DFT results

At the RPBE level, Ge1 Ir1 (Pnma) shows a formation energy of -0.28 eV/atom. Experimentally, it has a formation enthalpy of -66.2 kJ/mol (by direct synthesis calorimetry).

At the DFT (r2SCAN) level, rutile RuO₂ shows an a-axis length of 4.496 Å. As measured, RuO2 (P42/mnm) has a = 4.493, c = 3.103 Å (time-of-flight powder neutron diffraction).

At the rev-vdW-DF2 level, B6 K1 (Pm3̄m) shows an a-axis length of 4.207 Å. Experiment gives B6 K1 (Pm-3m) a = 4.232 Å.

According to vdW-DF3-opt2, Cs1 Gd1 Hg1 Se3 (Cmcm) has an average volume per atom of 31.1 Å3/atom. As measured, it has a volume of 30.58 Å³/atom (153 K, diffraction).